Calculated properties

When PbFCl (P4/nmm) is measured, the band gap is 5.2 eV (single crystal, reflection spectroscopy). Within GW (G₀W₀@PBE), matlockite PbFCl (space group P4/nmm) is found to have a computed smallest direct gap of 5.396 eV.
Within MACE-MPA-0+D3(BJ) (machine-learned potential), trigonal Mg<sub>2</sub>AsCl (space group P3m1) (+2.4% biaxial strain in the (0001) plane) (remark: without LO-TO splitting) is found to have a highest zone-center phonon of 318 cm-1.